DFT results

crystal & space group & theory & E$_g$ (r2SCAN+SOC) [eV] & experimental value \\
\hline
ZnTe (zinc telluride) & P6$_4$22 & r2SCAN+SOC & 0.94 & ZnTe (F-43m): band gap 2.26 eV \\
K$_2$NaAgCl$_4$ (potassium sodium silver chloride) & Imma & r2SCAN+SOC & 3.61 & - \\
Ba3Ga2O6 & I4/mmm & r2SCAN+SOC & 1.38 & - \\
RbLiCeBr$_6$ (rubidium lithium cerium bromide) & P$\bar{3}$1c & r2SCAN+SOC & 1.36 & - \\